Relaxed structures from a DFT study of interstitial Mn in HfO2 (Pca21)

They can include metastable forms and reference structures, such as a clean host or a free molecule. Learned potentials proposed many of the starting structures, and made any amorphous part.

A periodic cell (Hf32MnO64, charge +5, atomic moments summing to 2 μB), relaxed in r2SCAN with forces of up to 0.12 eV/Å left:
97
Lattice="10.4923 0 0 5.2462 -10.0601 0 5.2462 0 -10.1175" pbc="T T T"
Hf 18.525 -6.279 -10.109
Hf 13.316 -6.227 -10.099
Hf 10.671 -3.845 -10.097
Hf 13.294 -1.197 -10.093
O 9.267 -4.912 -8.867
O 14.524 -4.815 -8.868
O 6.731 -0.21 -8.867
O 14.546 -9.874 -8.835
O 19.982 -9.872 -8.795
O 17.181 -5.277 -8.838
O 11.915 -5.204 -8.845
O 11.863 -0.223 -8.838
O 16.309 -7.759 -8.491
O 5.994 -2.948 -8.376
O 8.59 -2.275 -8.411
O 11.136 -7.833 -8.35
O 13.759 -7.169 -8.317
O 11.181 -2.881 -8.293
O 13.857 -2.156 -8.315
O 8.585 -7.438 -8.157
Hf 12.971 -8.916 -7.625
Hf 15.52 -6.118 -7.615
Hf 10.418 -5.989 -7.607
Hf 7.702 -3.904 -7.607
Hf 12.943 -3.808 -7.595
Hf 5.127 -1.385 -7.595
Hf 10.172 -1.252 -7.531
Hf 17.587 -8.852 -7.446
Mn 9.794 -8.69 -7.391
O 11.104 -9.73 -6.544
O 8.636 -9.819 -6.425
O 16.426 -10.017 -6.273
O 6.43 -5.176 -6.308
O 11.74 -5.185 -6.288
O 9.096 -4.918 -6.325
O 14.338 -4.784 -6.305
O 8.577 -0.1 -6.346
O 9.922 -7.383 -6.028
O 7.06 -2.741 -5.95
O 14.916 -7.302 -5.936
O 12.458 -7.807 -5.763
O 12.373 -2.773 -5.839
O 9.731 -2.288 -5.758
O 4.542 -2.124 -5.794
O 17.459 -7.737 -5.707
Hf 5.438 -3.829 -5.056
Hf 8.027 -6.161 -5.038
Hf 13.371 -6.104 -5.023
Hf 10.715 -3.852 -4.999
Hf 13.294 -1.222 -4.986
Hf 8.061 -1.379 -4.871
Hf 15.8 -8.721 -4.739
Hf 10.664 -8.725 -4.647
O 6.733 -0.101 -3.88
O 9.363 -9.985 -3.79
O 6.725 -5.225 -3.777
O 11.988 -5.225 -3.764
O 9.32 -4.894 -3.79
O 14.61 -4.875 -3.764
O 11.993 -0.117 -3.808
O 14.602 -10.014 -3.722
O 8.908 -7.427 -3.563
O 14.101 -7.398 -3.451
O 6.134 -2.79 -3.369
O 11.31 -2.861 -3.279
O 3.432 -2.257 -3.306
O 6.151 -7.822 -3.112
O 11.45 -7.789 -3.102
O 8.706 -2.282 -3.15
Hf 7.825 -8.908 -2.523
Hf 13.086 -8.932 -2.474
Hf 10.376 -6.163 -2.478
Hf 7.746 -3.904 -2.463
Hf 13.021 -3.873 -2.482
Hf 5.149 -1.251 -2.516
Hf 10.42 -1.263 -2.458
Hf 5.126 -6.188 -2.447
O 9.165 -9.917 -1.276
O 9.143 -4.872 -1.263
O 1.324 -0.223 -1.303
O 6.547 -0.241 -1.315
O 14.42 -9.91 -1.202
O 11.773 -5.276 -1.24
O 6.497 -5.215 -1.235
O 3.857 -4.911 -1.243
O 9.749 -7.266 -0.835
O 1.923 -2.863 -0.765
O 4.557 -2.234 -0.798
O 12.463 -7.964 -0.691
O 7.216 -7.913 -0.704
O 4.537 -7.261 -0.735
O 7.179 -2.862 -0.701
O 9.82 -2.19 -0.667
Hf 5.508 -8.944 -0.124
Hf 10.661 -8.938 -0.078
Hf 10.708 -3.89 -0.027
Hf 2.83 -1.198 -0.008

A periodic cell (Hf32MnO64, charge +5, atomic moments summing to 3.8 μB), relaxed in r2SCAN with forces of up to 0.15 eV/Å left:
97
Lattice="10.4923 0 0 5.2462 -10.0601 0 5.2462 0 -10.1175" pbc="T T T"
Hf 18.527 -6.275 -10.11
Hf 13.318 -6.224 -10.1
Hf 10.672 -3.845 -10.097
Hf 13.295 -1.197 -10.096
O 9.267 -4.914 -8.867
O 14.524 -4.815 -8.869
O 6.732 -0.208 -8.868
O 14.544 -9.872 -8.835
O 19.985 -9.868 -8.797
O 17.179 -5.279 -8.838
O 11.917 -5.203 -8.843
O 11.864 -0.226 -8.84
O 16.306 -7.76 -8.488
O 5.993 -2.947 -8.373
O 8.589 -2.274 -8.41
O 11.131 -7.831 -8.348
O 13.758 -7.169 -8.318
O 11.178 -2.883 -8.291
O 13.856 -2.155 -8.316
O 8.581 -7.443 -8.155
Hf 12.969 -8.914 -7.625
Hf 15.518 -6.117 -7.616
Hf 10.418 -5.988 -7.603
Hf 7.701 -3.905 -7.609
Hf 12.944 -3.807 -7.595
Hf 5.123 -1.382 -7.593
Hf 10.172 -1.252 -7.532
Hf 17.586 -8.856 -7.446
Mn 9.79 -8.688 -7.397
O 11.102 -9.727 -6.547
O 8.637 -9.826 -6.43
O 16.427 -10.02 -6.272
O 6.433 -5.181 -6.31
O 11.742 -5.186 -6.286
O 9.098 -4.911 -6.326
O 14.34 -4.784 -6.307
O 8.578 -0.101 -6.348
O 9.907 -7.374 -6.021
O 14.917 -7.303 -5.933
O 7.064 -2.746 -5.946
O 12.468 -7.809 -5.759
O 12.375 -2.774 -5.838
O 9.735 -2.285 -5.755
O 4.543 -2.127 -5.794
O 17.457 -7.741 -5.702
Hf 5.44 -3.834 -5.057
Hf 8.035 -6.168 -5.043
Hf 13.369 -6.104 -5.023
Hf 10.715 -3.851 -4.998
Hf 13.295 -1.222 -4.988
Hf 8.063 -1.377 -4.873
Hf 10.666 -8.723 -4.657
Hf 15.801 -8.725 -4.74
O 6.729 -0.104 -3.881
O 9.363 -9.982 -3.794
O 6.727 -5.232 -3.779
O 11.988 -5.225 -3.762
O 9.32 -4.895 -3.792
O 14.61 -4.875 -3.767
O 11.991 -0.119 -3.81
O 14.598 -10.012 -3.723
O 8.901 -7.425 -3.555
O 14.096 -7.392 -3.443
O 6.129 -2.797 -3.366
O 11.308 -2.863 -3.275
O 3.43 -2.253 -3.303
O 6.143 -7.829 -3.107
O 11.446 -7.791 -3.103
O 8.704 -2.283 -3.15
Hf 7.824 -8.91 -2.526
Hf 13.085 -8.931 -2.476
Hf 10.377 -6.162 -2.478
Hf 7.745 -3.907 -2.466
Hf 13.022 -3.872 -2.482
Hf 5.15 -1.251 -2.518
Hf 10.418 -1.261 -2.458
Hf 5.126 -6.187 -2.449
O 9.166 -9.913 -1.277
O 9.146 -4.869 -1.265
O 1.326 -0.225 -1.304
O 6.548 -0.24 -1.315
O 14.422 -9.907 -1.204
O 11.775 -5.275 -1.24
O 6.499 -5.218 -1.234
O 3.86 -4.908 -1.245
O 9.754 -7.262 -0.83
O 1.926 -2.864 -0.762
O 4.558 -2.23 -0.795
O 12.463 -7.962 -0.692
O 7.22 -7.914 -0.704
O 4.539 -7.258 -0.734
O 7.18 -2.862 -0.701
O 9.822 -2.187 -0.667
Hf 5.511 -8.943 -0.127
Hf 10.662 -8.938 -0.077
Hf 10.709 -3.889 -0.026
Hf 2.831 -1.197 -0.009

A periodic cell (Hf32MnO64, charge -2, atomic moments summing to 1 μB), relaxed in r2SCAN with forces of up to 0.32 eV/Å left:
97
Lattice="10.4923 0 0 5.2462 -10.0601 0 5.2462 0 -10.1175" pbc="T T T"
Hf 16.04 -8.894 -10.101
Mn 13.596 -8.507 -10.066
Hf 18.563 -6.209 -10.105
Hf 13.252 -6.089 -10.067
Hf 15.925 -3.851 -10.113
Hf 10.63 -3.804 -10.095
Hf 7.993 -1.094 -10.1
Hf 10.923 -8.869 -10.007
O 14.53 -9.862 -8.878
O 19.771 -9.856 -8.871
O 17.144 -5.237 -8.851
O 11.853 -5.216 -8.808
O 9.262 -4.816 -8.837
O 14.505 -4.793 -8.839
O 11.926 -0.214 -8.845
O 6.531 -0.413 -8.741
O 16.473 -7.897 -8.292
O 8.554 -7.168 -8.27
O 5.916 -2.932 -8.257
O 11.196 -2.855 -8.276
O 8.578 -2.18 -8.293
O 13.809 -2.171 -8.286
O 13.846 -7.137 -8.223
O 11.11 -7.91 -8.144
Hf 12.881 -8.896 -7.619
Hf 18.232 -8.899 -7.599
Hf 15.568 -6.196 -7.583
Hf 7.679 -3.853 -7.581
Hf 12.939 -3.851 -7.558
Hf 5.042 -1.194 -7.571
Hf 10.309 -1.166 -7.59
Hf 10.295 -6.175 -7.549
O 14.333 -9.882 -6.358
O 9.085 -9.881 -6.328
O 6.46 -5.227 -6.296
O 11.699 -5.21 -6.295
O 9.07 -4.836 -6.307
O 14.332 -4.831 -6.297
O 6.446 -0.191 -6.284
O 11.721 -0.203 -6.348
O 7.189 -7.904 -5.793
O 15.052 -7.196 -5.782
O 7.169 -2.862 -5.765
O 12.415 -2.863 -5.76
O 9.798 -2.171 -5.774
O 12.422 -7.873 -5.715
O 9.789 -7.184 -5.749
O 4.542 -2.194 -5.743
Hf 15.916 -8.894 -5.106
Hf 8.036 -1.16 -5.074
Hf 13.299 -1.18 -5.051
Hf 10.684 -8.869 -5.046
Hf 8.04 -6.217 -5.039
Hf 13.318 -6.209 -5.023
Hf 5.426 -3.872 -5.024
Hf 10.668 -3.853 -5.03
O 9.303 -9.897 -3.834
O 14.529 -9.869 -3.839
O 6.701 -5.217 -3.757
O 11.934 -5.213 -3.778
O 9.3 -4.851 -3.791
O 14.581 -4.872 -3.756
O 6.674 -0.188 -3.79
O 11.887 -0.219 -3.831
O 5.937 -7.885 -3.367
O 8.618 -7.23 -3.289
O 3.331 -2.189 -3.252
O 8.569 -2.174 -3.269
O 11.212 -7.896 -3.227
O 13.849 -7.2 -3.216
O 11.191 -2.869 -3.239
O 5.96 -2.848 -3.241
Hf 7.68 -8.896 -2.563
Hf 12.983 -8.903 -2.537
Hf 5.129 -6.259 -2.455
Hf 10.317 -6.213 -2.518
Hf 12.948 -3.855 -2.495
Hf 7.696 -3.83 -2.501
Hf 5.078 -1.162 -2.526
Hf 10.312 -1.156 -2.545
O 9.149 -9.869 -1.329
O 14.326 -9.91 -1.323
O 11.703 -5.231 -1.255
O 9.098 -4.813 -1.28
O 1.194 -0.225 -1.324
O 6.514 -0.22 -1.278
O 6.411 -5.093 -1.249
O 3.819 -4.843 -1.243
O 7.037 -7.605 -1.069
O 12.462 -7.872 -0.748
O 9.787 -7.187 -0.714
O 1.89 -2.855 -0.721
O 7.17 -2.832 -0.685
O 4.522 -2.156 -0.725
O 9.785 -2.183 -0.723
O 4.573 -7.194 -0.649
Hf 8.086 -1.141 -0.012

A periodic cell (Hf32MnO64, atomic moments summing to 1 μB), relaxed in r2SCAN with forces of up to 0.23 eV/Å left:
97
Lattice="10.4923 0 0 5.2462 -10.0601 0 5.2462 0 -10.1175" pbc="T T T"
Hf 16.105 -8.882 -10.088
Hf 18.574 -6.188 -10.108
Hf 10.64 -3.802 -10.105
Hf 15.944 -3.833 -10.105
Hf 8 -1.119 -10.053
Hf 10.776 -8.892 -10.04
Mn 13.697 -8.517 -9.943
O 17.153 -5.239 -8.856
O 14.514 -4.833 -8.857
O 14.571 -9.892 -8.844
O 19.766 -9.86 -8.84
O 11.889 -5.199 -8.844
O 9.286 -4.83 -8.849
O 11.951 -0.197 -8.831
O 6.516 -0.419 -8.735
O 13.776 -7.258 -8.425
O 16.481 -7.885 -8.29
O 8.57 -7.187 -8.292
O 11.193 -2.852 -8.293
O 8.576 -2.19 -8.283
O 13.812 -2.187 -8.302
O 11.157 -7.913 -8.246
O 5.914 -2.945 -8.242
Hf 12.857 -8.979 -7.57
Hf 18.235 -8.892 -7.558
Hf 10.309 -6.2 -7.571
Hf 15.57 -6.202 -7.602
Hf 7.691 -3.864 -7.576
Hf 12.929 -3.849 -7.562
Hf 5.031 -1.217 -7.554
Hf 10.321 -1.187 -7.559
O 9.071 -9.9 -6.296
O 14.31 -9.901 -6.322
O 6.441 -5.25 -6.326
O 11.693 -5.219 -6.314
O 9.072 -4.852 -6.321
O 14.315 -4.864 -6.332
O 6.426 -0.211 -6.269
O 11.696 -0.193 -6.329
O 7.172 -7.905 -5.756
O 12.395 -7.882 -5.762
O 9.778 -7.213 -5.78
O 15.01 -7.226 -5.848
O 7.168 -2.884 -5.75
O 12.406 -2.863 -5.77
O 9.788 -2.182 -5.764
O 4.519 -2.209 -5.737
Hf 15.891 -8.892 -5.094
Hf 8.044 -6.207 -5.054
Hf 10.671 -8.877 -5.028
Hf 13.287 -6.215 -5.047
Hf 5.417 -3.882 -5.049
Hf 10.658 -3.862 -5.04
Hf 8.031 -1.184 -5.043
Hf 13.283 -1.194 -5.036
O 9.282 -9.877 -3.775
O 14.539 -9.87 -3.802
O 6.675 -5.207 -3.786
O 11.921 -5.211 -3.789
O 14.547 -4.852 -3.786
O 9.287 -4.842 -3.798
O 6.67 -0.18 -3.778
O 11.89 -0.197 -3.816
O 5.95 -7.87 -3.318
O 8.612 -7.205 -3.277
O 13.853 -7.205 -3.26
O 11.223 -7.88 -3.238
O 11.199 -2.852 -3.244
O 5.951 -2.83 -3.248
O 3.327 -2.163 -3.224
O 8.583 -2.153 -3.235
Hf 7.672 -8.874 -2.632
Hf 12.991 -8.897 -2.541
Hf 5.094 -6.214 -2.497
Hf 10.342 -6.197 -2.529
Hf 7.694 -3.821 -2.538
Hf 12.939 -3.848 -2.507
Hf 5.083 -1.173 -2.511
Hf 10.336 -1.154 -2.514
O 14.354 -9.87 -1.273
O 11.718 -5.211 -1.259
O 6.446 -5.132 -1.27
O 3.842 -4.822 -1.259
O 9.113 -4.763 -1.292
O 1.235 -0.154 -1.285
O 6.507 -0.209 -1.272
O 9.06 -9.766 -1.242
O 7.114 -7.693 -0.915
O 12.472 -7.856 -0.759
O 4.575 -7.194 -0.693
O 9.808 -7.157 -0.715
O 1.906 -2.838 -0.713
O 7.169 -2.84 -0.703
O 9.81 -2.151 -0.698
O 4.529 -2.119 -0.714
Hf 8.032 -6.003 -0.033
Hf 8.081 -1.158 0.001

A periodic cell (Hf32MnO64, atomic moments summing to 2.8 μB), relaxed in r2SCAN with forces of up to 0.19 eV/Å left:
97
Lattice="10.4923 0 0 5.2462 -10.0601 0 5.2462 0 -10.1175" pbc="T T T"
Hf 10.656 -8.873 -10.096
Hf 16.045 -8.897 -10.095
Hf 10.651 -3.831 -10.108
Hf 8.052 -1.218 -10.098
Mn 13.557 -8.557 -9.953
O 14.567 -9.92 -8.855
O 19.782 -9.863 -8.854
O 17.143 -5.217 -8.86
O 9.279 -4.837 -8.858
O 14.521 -4.804 -8.863
O 11.888 -5.199 -8.843
O 6.636 -0.255 -8.82
O 11.949 -0.193 -8.841
O 11.173 -7.89 -8.292
O 16.471 -7.884 -8.306
O 8.572 -7.193 -8.313
O 13.817 -7.175 -8.298
O 5.958 -2.873 -8.304
O 11.208 -2.848 -8.304
O 8.594 -2.206 -8.316
O 13.832 -2.167 -8.3
Hf 18.219 -8.882 -7.574
Hf 10.316 -6.195 -7.583
Hf 15.562 -6.201 -7.6
Hf 7.694 -3.869 -7.584
Hf 12.943 -3.839 -7.571
Hf 5.08 -1.179 -7.589
Hf 10.332 -1.185 -7.569
Hf 12.909 -8.903 -7.511
O 9.083 -9.882 -6.327
O 14.325 -9.894 -6.315
O 6.451 -5.226 -6.325
O 11.7 -5.212 -6.322
O 9.075 -4.844 -6.328
O 14.329 -4.838 -6.328
O 6.44 -0.185 -6.3
O 11.707 -0.191 -6.331
O 7.171 -7.895 -5.78
O 9.778 -7.205 -5.793
O 15.022 -7.214 -5.818
O 7.17 -2.862 -5.778
O 12.413 -2.861 -5.774
O 4.545 -2.183 -5.78
O 9.79 -2.182 -5.775
O 12.389 -7.865 -5.742
Hf 15.903 -8.889 -5.088
Hf 8.041 -6.202 -5.062
Hf 13.3 -6.195 -5.053
Hf 5.422 -3.862 -5.056
Hf 13.3 -1.185 -5.063
Hf 10.656 -8.873 -5.042
Hf 10.664 -3.862 -5.049
Hf 8.043 -1.184 -5.042
O 9.282 -9.876 -3.812
O 14.54 -9.87 -3.799
O 6.677 -5.213 -3.792
O 11.92 -5.215 -3.797
O 14.554 -4.854 -3.792
O 9.289 -4.845 -3.803
O 6.666 -0.179 -3.796
O 11.901 -0.203 -3.814
O 5.948 -7.877 -3.332
O 8.599 -7.211 -3.286
O 13.843 -7.201 -3.261
O 5.968 -2.839 -3.265
O 3.343 -2.181 -3.261
O 11.203 -7.89 -3.239
O 11.202 -2.854 -3.25
O 8.59 -2.157 -3.241
Hf 7.677 -8.881 -2.611
Hf 12.968 -8.886 -2.544
Hf 5.098 -6.218 -2.51
Hf 10.323 -6.206 -2.53
Hf 12.951 -3.86 -2.537
Hf 7.693 -3.83 -2.54
Hf 5.087 -1.161 -2.535
Hf 10.343 -1.159 -2.526
O 9.104 -9.888 -1.301
O 14.347 -9.858 -1.272
O 11.7 -5.22 -1.268
O 6.438 -5.137 -1.275
O 3.827 -4.834 -1.27
O 9.107 -4.787 -1.294
O 6.509 -0.217 -1.277
O 1.23 -0.137 -1.273
O 7.011 -7.685 -0.933
O 12.433 -7.858 -0.763
O 4.518 -7.189 -0.716
O 9.752 -7.199 -0.725
O 1.912 -2.859 -0.743
O 7.185 -2.854 -0.703
O 4.549 -2.173 -0.741
O 9.815 -2.144 -0.71
Hf 13.291 -6.185 -0.004
Hf 8.031 -6.038 -0.012
Hf 10.679 -3.842 -0.006
Hf 8.065 -1.17 -0.003

A periodic cell (Hf32MnO64, charge +2, atomic moments summing to 1 μB), relaxed in r2SCAN with forces of up to 0.12 eV/Å left:
97
Lattice="10.4923 0 0 5.2462 -10.0601 0 5.2462 0 -10.1175" pbc="T T T"
Hf 10.65 -8.866 -10.093
Hf 16.207 -8.877 -10.076
Hf 13.359 -1.198 -10.109
Mn 13.728 -8.649 -9.866
O 12.316 -9.888 -9.026
O 14.829 -9.955 -8.934
O 17.163 -5.176 -8.852
O 9.291 -4.816 -8.854
O 14.534 -4.846 -8.864
O 20.001 -9.982 -8.822
O 11.905 -5.192 -8.849
O 12.152 -0.102 -8.835
O 13.795 -7.278 -8.442
O 8.598 -7.214 -8.363
O 6.012 -2.755 -8.396
O 11.175 -7.845 -8.259
O 16.521 -7.835 -8.3
O 11.221 -2.822 -8.349
O 8.595 -2.174 -8.327
O 13.836 -2.225 -8.3
Hf 10.296 -6.185 -7.581
Hf 15.585 -6.187 -7.603
Hf 12.917 -3.857 -7.561
Hf 7.706 -3.845 -7.589
Hf 10.356 -1.196 -7.555
Hf 18.256 -8.831 -7.496
Hf 5.012 -1.286 -7.464
Hf 12.882 -8.779 -7.374
O 6.394 -0.15 -6.378
O 9.025 -9.92 -6.27
O 14.283 -9.901 -6.341
O 6.43 -5.227 -6.334
O 11.676 -5.219 -6.315
O 14.316 -4.851 -6.336
O 9.043 -4.841 -6.315
O 11.661 -0.165 -6.324
O 14.929 -7.258 -5.9
O 9.707 -7.241 -5.821
O 12.36 -2.855 -5.796
O 7.091 -2.828 -5.832
O 9.745 -2.198 -5.8
O 7.114 -7.873 -5.748
O 12.313 -7.843 -5.655
O 4.472 -2.221 -5.732
Hf 15.86 -8.88 -5.082
Hf 8.018 -1.194 -5.065
Hf 10.587 -8.888 -5.017
Hf 8.022 -6.195 -5.038
Hf 13.274 -6.165 -5.031
Hf 5.409 -3.89 -5.042
Hf 10.628 -3.865 -5.044
Hf 13.223 -1.204 -5.02
O 9.235 -9.881 -3.761
O 14.5 -9.87 -3.809
O 6.645 -5.199 -3.797
O 11.875 -5.234 -3.785
O 9.274 -4.864 -3.793
O 14.509 -4.843 -3.801
O 6.625 -0.197 -3.833
O 11.854 -0.192 -3.818
O 5.934 -7.874 -3.286
O 8.578 -7.214 -3.264
O 13.839 -7.205 -3.284
O 5.95 -2.839 -3.265
O 11.194 -2.845 -3.275
O 8.569 -2.172 -3.286
O 11.166 -7.921 -3.211
O 3.311 -2.173 -3.228
Hf 7.647 -8.899 -2.616
Hf 12.961 -8.898 -2.575
Hf 5.068 -6.204 -2.52
Hf 10.317 -6.226 -2.527
Hf 12.923 -3.866 -2.543
Hf 7.695 -3.828 -2.543
Hf 5.082 -1.181 -2.538
Hf 10.317 -1.158 -2.533
O 14.323 -9.848 -1.251
O 6.46 -5.18 -1.278
O 11.684 -5.239 -1.258
O 3.833 -4.825 -1.279
O 9.107 -4.823 -1.293
O 1.169 -0.15 -1.287
O 6.501 -0.222 -1.283
O 8.988 -9.831 -1.236
O 7.157 -7.778 -0.79
O 12.493 -7.822 -0.81
O 1.91 -2.882 -0.761
O 4.559 -2.169 -0.761
O 9.801 -2.187 -0.765
O 4.582 -7.168 -0.721
O 7.192 -2.865 -0.72
O 9.723 -7.29 -0.647
Hf 13.314 -6.16 -0.004
Hf 8.02 -6.019 -0.036
Hf 10.679 -3.851 -0.018
Hf 5.422 -3.835 -0.005
Hf 2.83 -1.282 -0.002

A periodic cell (Hf32MnO64, charge +2, atomic moments summing to 2.9 μB), relaxed in r2SCAN with forces of up to 0.16 eV/Å left:
97
Lattice="10.4923 0 0 5.2462 -10.0601 0 5.2462 0 -10.1175" pbc="T T T"
Hf 10.62 -8.876 -10.093
Hf 16.201 -8.862 -10.111
Hf 8.01 -1.276 -10.079
Mn 13.779 -8.575 -9.898
O 14.625 -9.881 -8.854
O 11.907 -5.182 -8.861
O 17.163 -5.206 -8.867
O 14.527 -4.862 -8.869
O 9.294 -4.825 -8.862
O 19.816 -9.88 -8.834
O 6.694 -0.193 -8.818
O 12 -0.16 -8.847
O 13.76 -7.32 -8.452
O 11.173 -7.89 -8.282
O 16.505 -7.861 -8.313
O 8.587 -7.198 -8.333
O 5.972 -2.853 -8.329
O 11.212 -2.829 -8.325
O 8.589 -2.187 -8.312
O 13.842 -2.19 -8.316
Hf 10.307 -6.198 -7.583
Hf 15.592 -6.199 -7.605
Hf 7.702 -3.865 -7.582
Hf 12.935 -3.835 -7.567
Hf 5.071 -1.198 -7.574
Hf 10.337 -1.186 -7.559
Hf 18.241 -8.871 -7.538
Hf 12.826 -8.904 -7.403
O 14.324 -4.857 -6.352
O 9.059 -9.894 -6.288
O 14.285 -9.91 -6.316
O 6.438 -5.235 -6.348
O 11.695 -5.219 -6.332
O 9.066 -4.852 -6.329
O 6.398 -0.185 -6.281
O 11.68 -0.178 -6.332
O 14.971 -7.247 -5.889
O 7.145 -7.891 -5.756
O 9.755 -7.218 -5.796
O 7.149 -2.868 -5.788
O 12.395 -2.863 -5.784
O 4.518 -2.196 -5.788
O 9.777 -2.189 -5.789
O 12.35 -7.873 -5.712
Hf 15.877 -8.888 -5.088
Hf 8.036 -6.203 -5.055
Hf 13.285 -6.18 -5.06
Hf 5.406 -3.867 -5.078
Hf 10.646 -3.866 -5.056
Hf 10.607 -8.881 -4.998
Hf 8.029 -1.203 -5.035
Hf 13.275 -1.203 -5.048
O 14.528 -9.87 -3.798
O 6.646 -5.206 -3.813
O 11.892 -5.23 -3.806
O 9.27 -4.845 -3.807
O 14.517 -4.839 -3.819
O 6.65 -0.188 -3.797
O 11.876 -0.206 -3.82
O 9.254 -9.88 -3.75
O 5.945 -7.873 -3.294
O 8.592 -7.208 -3.264
O 13.849 -7.2 -3.292
O 11.198 -2.856 -3.258
O 5.951 -2.834 -3.273
O 11.196 -7.901 -3.21
O 3.332 -2.174 -3.241
O 8.586 -2.158 -3.246
Hf 7.647 -8.892 -2.641
Hf 12.985 -8.896 -2.578
Hf 12.934 -3.868 -2.558
Hf 7.691 -3.83 -2.57
Hf 5.077 -6.192 -2.54
Hf 10.334 -6.2 -2.538
Hf 5.086 -1.191 -2.528
Hf 10.337 -1.163 -2.521
O 14.334 -9.854 -1.259
O 6.464 -5.166 -1.292
O 11.716 -5.219 -1.275
O 3.852 -4.809 -1.284
O 9.114 -4.761 -1.306
O 6.502 -0.209 -1.285
O 1.202 -0.126 -1.259
O 8.986 -9.79 -1.21
O 7.169 -7.759 -0.803
O 12.502 -7.84 -0.782
O 4.585 -7.172 -0.728
O 9.807 -7.156 -0.678
O 1.914 -2.875 -0.75
O 7.173 -2.856 -0.729
O 4.542 -2.125 -0.722
O 9.822 -2.15 -0.711
Hf 8.022 -5.971 -0.061
Hf 13.327 -6.152 -0.004
Hf 10.682 -3.854 -0.008
Hf 5.413 -3.818 -0.003
Hf 8.08 -1.192 -0.002

A periodic cell (Hf32MnO64, charge +2, atomic moments summing to 4.7 μB), relaxed in r2SCAN with forces of up to 0.21 eV/Å left:
97
Lattice="10.4923 0 0 5.2462 -10.0601 0 5.2462 0 -10.1175" pbc="T T T"
Hf 10.603 -8.868 -10.105
Hf 16.234 -8.915 -10.107
Hf 10.645 -3.813 -10.113
Hf 8.036 -1.28 -10.089
Mn 13.691 -8.525 -9.954
O 14.639 -9.902 -8.877
O 17.149 -5.206 -8.86
O 9.284 -4.829 -8.859
O 14.517 -4.826 -8.874
O 12.014 -0.164 -8.851
O 19.827 -9.882 -8.839
O 11.891 -5.163 -8.847
O 6.731 -0.143 -8.835
O 13.771 -7.224 -8.353
O 11.194 -7.872 -8.3
O 16.504 -7.873 -8.317
O 8.591 -7.2 -8.33
O 5.984 -2.834 -8.345
O 11.214 -2.821 -8.321
O 8.59 -2.193 -8.318
O 13.848 -2.177 -8.303
Hf 10.307 -6.195 -7.576
Hf 15.565 -6.21 -7.61
Hf 7.695 -3.87 -7.578
Hf 12.937 -3.821 -7.554
Hf 5.09 -1.187 -7.576
Hf 10.332 -1.187 -7.56
Hf 18.245 -8.867 -7.535
Hf 12.861 -8.866 -7.386
O 9.073 -9.89 -6.304
O 14.293 -9.906 -6.317
O 6.437 -5.235 -6.339
O 11.698 -5.219 -6.324
O 9.065 -4.85 -6.325
O 14.328 -4.846 -6.343
O 6.414 -0.172 -6.29
O 11.69 -0.181 -6.339
O 14.978 -7.243 -5.865
O 7.153 -7.895 -5.758
O 9.759 -7.215 -5.795
O 7.147 -2.863 -5.79
O 12.393 -2.865 -5.774
O 4.528 -2.191 -5.794
O 9.774 -2.189 -5.784
O 12.355 -7.872 -5.696
Hf 15.883 -8.89 -5.091
Hf 8.029 -6.2 -5.052
Hf 13.292 -6.174 -5.055
Hf 5.409 -3.868 -5.07
Hf 10.642 -3.87 -5.051
Hf 13.284 -1.199 -5.062
Hf 10.609 -8.88 -5.006
Hf 8.031 -1.204 -5.036
O 9.246 -9.881 -3.787
O 14.527 -9.873 -3.802
O 6.649 -5.213 -3.802
O 11.888 -5.238 -3.797
O 9.271 -4.852 -3.8
O 14.521 -4.848 -3.81
O 6.645 -0.19 -3.8
O 11.876 -0.216 -3.825
O 5.94 -7.883 -3.311
O 8.589 -7.216 -3.261
O 13.842 -7.202 -3.281
O 11.196 -2.865 -3.252
O 5.956 -2.839 -3.268
O 3.335 -2.183 -3.257
O 11.188 -7.914 -3.197
O 8.587 -2.158 -3.244
Hf 7.648 -8.904 -2.651
Hf 12.988 -8.903 -2.583
Hf 12.938 -3.871 -2.557
Hf 7.684 -3.827 -2.568
Hf 5.078 -6.207 -2.531
Hf 10.325 -6.213 -2.534
Hf 5.072 -1.173 -2.537
Hf 10.342 -1.166 -2.528
O 9.053 -9.855 -1.278
O 14.344 -9.857 -1.265
O 11.705 -5.239 -1.267
O 6.445 -5.15 -1.282
O 3.839 -4.816 -1.279
O 9.109 -4.789 -1.302
O 6.531 -0.238 -1.286
O 1.219 -0.122 -1.263
O 12.489 -7.863 -0.768
O 7.068 -7.708 -0.847
O 1.922 -2.88 -0.752
O 4.541 -7.173 -0.729
O 7.193 -2.877 -0.707
O 9.83 -2.154 -0.718
O 4.55 -2.144 -0.733
O 9.773 -7.222 -0.649
Hf 13.314 -6.153 0
Hf 7.987 -5.922 -0.036
Hf 10.689 -3.855 -0.009
Hf 8.098 -1.21 -0.003
